Computed values

MS2 predicts that anti-CdCl2-type dicesium oxide (-2.4% (0001) biaxial strain) has a calculated minimum vertical band gap of 1.643 eV. In experiments on unstrained Cs2O (R-3m), the smallest direct gap is 2.2 eV (powder, 4.2 K, optical absorption). PBE predicts that TiNbCo$_{4}$ [F-43m, #216] (+1.5% (001) biaxial strain) has a DOS within ~0.2 eV of E$_{F}$ of 1.483 states/eV per atom, a DOS spin polarization near E$_{F}$ of -15.30 %, a maximum spin magnetic moment on a single atom of 0.468 Bohr magnetons, an E$_{strain}$ of 5.785 meV per atom and an avg. in-plane stress (+ = tension) of 4.925 GPa. PBE predicts that simple cubic elemental tin (under 1 GPa pressure) (remark: doubtful) has a DOS within ~0.2 eV of E$_{F}$ of 0.588 states/eV per atom and a Fermi-surface average of v$_{F}$ of 13.18 10⁵ m/s. PBE+D3(BJ) gives 3R-copper indium oxide (+1% (10-10) biaxial strain) (remark: doubtful: the gap is so narrow that the bands may be inverted) a reciprocal of the direction-averaged inverse hole effective mass of 2.384 m_e. PBE+D3(BJ) gives W$_{4}$S$_{5}$Se$_{3}$ [Cm, #8] (Cm ordering, 25% unlike pairs) a total energy with respect to the Cm configuration with 35% unlike-atom pairs of -0.905 meV per atom. MEAM (force field) predicts that rock salt titanium(III) nitride [Fm-3m, #225] (+1.5% (001) biaxial strain) has an average volume per atom of 9.8 Å^3/atom. In experiments on unstrained TiN (Fm-3m), the volume is 9.49 Å³/atom (diffraction). r2SCAN0 predicts that HfSnSi2O8 [I-4m2] has a calculated energy gap of 5.49 eV. MACE-MPA-0 (machine-learned potential) gives Na2Mn3NbO8 [R-3m] (remark: not the ground state) an average volume per atom of 12.7 Å^3/atom. SevenNet-0+D3(BJ) (machine-learned potential) gives In$_{8}$TeS$_{3}$Se$_{4}$ [P3m1, #156] (+2% [1-100] uniaxial strain, lateral dimensions fixed) an E$_{strain}$ of 1.605 meV per atom and a uniaxial stress (tension positive) of 0.969 GPa. r2SCAN gives W$_{2}$MoReS$_{8}$ [Pmm2, #25] (remark: doubtful: it includes the strain energy of another functional's geometry) a formation energy of -0.79 eV per atom. r2SCAN predicts that Cd2STe [P4/mmm] has a lowest zone-centre optic mode frequency (negative when imaginary) of -61.53 cm⁻¹. PBEsol gives Ga$_{2}$AlAs$_{3}$ [Imm2, #44] a longest center-to-vertex distance in the Al coordination polyhedron of 2.460 angstrom. PBE gives a 2D sheet of germanium(II) sulfide (uniaxially strained by -0.75% along a shortest lattice vector) an a-axis length of 3.610 angstrom, an average nearest-neighbour interatomic distance of 2.427 angstrom, a thickness between the outermost atoms of 2.577 angstrom, a d$_{min}$(S–first shell) of 2.427 angstrom, a longest center-to-vertex distance in the S coordination polyhedron of 2.453 angstrom and a lateral strain ε$_{lat}$ (in-plane) of 1.007 %. PBEsol gives Hf2NbVO8 [Cmm2] (remark: doubtful: the average over energy may be far from the value at the Fermi level itself, and can even change the other way) a DOS within ~0.4 eV of E$_{F}$ of 0.313 states/eV per atom and a DOS spin polarization near E$_{F}$ of 94.68 %. PBEsol gives Cs2CoSiO4 [Cmc21] (no spin) a crystal density of 4.897 g/cm3 and an average nearest-neighbour interatomic distance of 2.016 angstrom. PBEsol predicts that HfZr2N3 [P-3m1] has a DOS within ~0.2 eV of E$_{F}$ of 0.301 states/eV per atom. PBE predicts that Co$_{21}$Ga$_{2}$C$_{6}$ [Fm-3m, #225] has a maximum spin magnetic moment on a single atom of 1.640 Bohr magnetons. PBE+D3(BJ) predicts that LuNbP$_{2}$I$_{2}$ [Pm, #6] has a d$_{min}$(I–first shell) of 2.981 angstrom and a longest center-to-vertex distance in the I coordination polyhedron of 3.116 angstrom. GFN1-xTB (tight binding) predicts that W$_{3}$PtS$_{2}$Se$_{6}$ [P3m1, #156] (remark: without LO-TO splitting) has a highest phonon wavenumber at q = 0 (without LO–TO splitting) of 420 cm⁻¹. PET-OMAD-S+D3(BJ) (machine-learned potential) predicts that Cd$_{5}$S$_{2}$Se$_{2}$Te [I-4m2, #119] has a G$_{VRH}$ of 14.27 GPa, a Young's modulus E in the Hill approximation of 39.48 GPa, an elastic modulus C$_{11}$ of 81.99 GPa, an elastic modulus C$_{12}$ of 38.28 GPa, an elastic modulus C$_{13}$ of 51.16 GPa and an elastic modulus C$_{33}$ of 64.69 GPa. rev-vdW-DF2 predicts that ScGe2SbS5 [P3m1] has a formation energy of -0.81 eV per atom. MACE-MPA-0 (machine-learned potential) predicts that wurtzite indium mononitride [P6$_{3}$mc, #186] (ε$_{biax}$ = +1.5% in the (0001) plane, all other strains zero) (remark: without LO-TO splitting) has a highest phonon wavenumber at q = 0 (without LO–TO splitting) of 531 cm⁻¹. In experiments on InN (F-43m), the highest zone-centre phonon is 457 cm⁻¹ (film, Raman scattering). BLYP predicts that anatase-type zirconium(IV) oxide has a calculated energy gap of 3.85 eV. Measurements on ZrO2 (P21/c) find a band gap of 5.5 eV. PBE gives Li2DyIn [Fm-3m] (remark: doubtful) a DOS within ~0.2 eV of E$_{F}$ of 4.210 states/eV per atom and a Fermi-surface average of v$_{F}$ of 0.353 10⁵ m/s.